Simulation summary

Crystal	Symmetry	System	experiment	Functional	Volume [Å3/atom]
Tl3H2Br	Immm	at 1.5 gigapascals	-	CHGNet 0.3.0 (machine-learned potential)	23
AgCu2AsTe4	I-42m	(001) biaxial strain, ε = -1.6%	-	PET-OMAD-S (machine-learned potential)	27
bismite (Bi2O3)	-	at 15 gigapascals	Bi2O3 (P21/c) at ambient pressure: volume 16.51 Å³/atom (diffraction)	GGA-PBEsol	14
MgPb2S3	Immm	-	-	SCAN+rVV10	23